Computed values

Compound & Space group & Theory & Remark & Result & measured \\
\hline
palladium metaarsenate (PdAs2O6) & Pmna & DFT-r2SCAN & - & electron occupation of the 4d subshell per palladium atom 8.5; VBM-referenced center of mass of the occupied Pd 4d partial DOS -1.33 eV; electron occupation of the 4s subshell per arsenic atom 0.6; VBM-referenced center of mass of the occupied As 4s partial DOS -10.18 eV; electron occupation of the 4p subshell per arsenic atom 1.2; VBM-referenced center of mass of the occupied As 4p partial DOS -6.21 eV & - \\
Ba2Mg2Al15 & R-3m & DFT-r2SCAN & - & lightness in the CIE L*a*b* color space 90; a* coordinate in CIELAB color space 0.00; CIELAB yellow-blue coordinate b* 0.00; chroma (C*ab) 1 & - \\
Rb3Bi2ScSe6 & C2/m & r2SCAN+rVV10 shifted to the HSE06 gap & - & index of refraction at 589 nm for light polarized perpendicular to the ab-plane 2.78; real part of the refractive index for E ∥ a at 589 nm 3.40; real part of the refractive index for E ∥ b at 589 nm 3.40 & - \\
Y5RhIn2 & Pbam & DFT-r2SCAN & - & real permittivity ε′ at 633 nm -3.7; ε″(633 nm) 17 & - \\
Tl5I3Br2 & C2/m & r2SCAN+rVV10 & - & minimum Tl–Br interatomic distance 3.30 Å; minimum Tl–I interatomic distance 3.45 Å & - \\
C22H26Br2CuN2O4 & P-1 & r2SCAN+rVV10 & - & volume per atom 9.5 Å³/atom & - \\
barium zirconium sulfide (BaZrS3) & C2/m & DFT-HSE06 & - & calculated Eg^dir 0.91 eV; calculated SOC-corrected band gap 0.88 eV & BaZrS3 (Pnma): band gap = 1.94 eV (powder); BaZrS3 (distorted perovskite, Pnma): band gap = 1.83 eV (powder, diffuse reflectance and transmittance) \\
KP7 & Pbcm & r2SCAN+rVV10 & - & volume per atom 23.7 Å³/atom & - \\
Sr2Mg3Pd4 & Cmce & DFT-r2SCAN & - & imaginary part of the interband dielectric function at 0.5 eV 106; imaginary part of the interband dielectric function at 0.75 eV 58; imaginary part of the interband dielectric function at 1 eV 36; imaginary part of the interband dielectric function at 1.25 eV 26; imaginary part of the interband dielectric function at 1.5 eV 18; imaginary part of the interband dielectric function at 2 eV 11 & - \\
TbLuCu2O2Se2 & P4mm & DFT-r2SCAN & 4f levels left out & calculated Eg^dir 1.61 eV & - \\
Rb3La2YTe6 & C2/m & r2SCAN+rVV10 & - & volume per atom 39.2 Å³/atom & - \\
Sr6YAl(BO3)6 & R-3 & r2SCAN + spin-orbit coupling & - & spin splitting of the valence band 0.00 meV; VB spin-splitting coefficient α 0.00 eV Å; conduction-band spin splitting 0.00 meV; CB spin-splitting coefficient α 0.00 eV Å & - \\